Calculated properties

DFT (PBEsol) run on Co₃TaTi₄ in #123, +0.8% uniaxial strain along [110] finished: volume = 13.7 Å³/atom
DFT-LDA run on LiLaOSe in #129 finished: volume = 17.8 Å³/atom
PET-MAD-S 1.6 (machine-learned potential) run on SnPd₂Sr in #12 finished: volume = 24.0 Å³/atom
DFT (r2SCAN) run on HgCd₃Te₄ in #160 finished: volume = 35.3 Å³/atom
PET-MAD-S 1.6 (machine-learned potential) run on SrPtH2 in R-3m finished: volume = 16.3 Å³/atom
PET-OMAD-S (machine-learned potential) run on Zn₄SSe₃ in #8 finished: volume = 21.5 Å³/atom
DFT (PBEsol) run on InSc₇N₈ in #123 finished: volume = 11.3 Å³/atom
r²SCAN+SOC run on ZrSi2-type hafnium digermanide, -4.5% biaxial strain in the (010) plane finished: volume = 16.9 Å³/atom; vs observed: unstrained HfGe2 (Cmcm): volume = 18.03 Å³/atom (diffraction)